{"compound": "1T-ZrSe2", "space_group": "P-3m1", "observed": "smallest direct gap 1.61 eV", "method": "HSE06", "calculated minimum vertical band gap [eV]": 1.817}
{"compound": "monoclinic Y2SnTe4", "space_group": "Cm", "system": "P = 0.5 GPa", "method": "r²SCAN", "calculated minimum vertical band gap [eV]": 0.952}